Computed values

When HfSn2PtS8 in C2/m, No. 12 (-1.5% biaxial strain in the (100) plane) is calculated with HSE06 hybrid DFT, the lattice constant a is 12.53 Å, the unit-cell edge length b is 7.274 Å, the cell length c is 7.018 Å, the ρ is 5.373 g/cc, the mean nearest-neighbour (NN) spacing is 2.457 Å and the minimum first-shell distance around Sn is 2.536 Å.
When ZrTiSi in I4/mmm, No. 139 is calculated with r2SCAN meta-GGA, the lattice constant a is 3.778 Å, the cell length c is 14.76 Å, the ρ is 5.271 g/cc, the mean nearest-neighbour (NN) spacing is 2.710 Å, the minimum first-shell distance around Zr is 2.765 Å and the d_max from Zr to its first coordination shell is 2.828 Å.
We ran r2SCAN meta-GGA on NiPtCu8 in P4/m (-0.8% biaxial strain in the (001) plane) and found that its lattice constant a is 5.644 Å, its cell length c is 3.677 Å, its ρ is 10.80 g/cc, its mean nearest-neighbour (NN) spacing is 2.483 Å, its minimum first-shell distance around Pt is 2.577 Å and its d_max from Pt to its first coordination shell is 2.596 Å.
We ran r2SCAN meta-GGA on Heusler TiPd2Sn in Fm-3m, No. 225 and found that its lattice constant a is 6.426 Å, its ρ is 9.499 g/cc and its mean nearest-neighbour (NN) spacing is 2.782 Å. In the lab, it shows a = 6.335 Å (cubic MnCu2Al-type full Heusler, 300 K, powder XRD).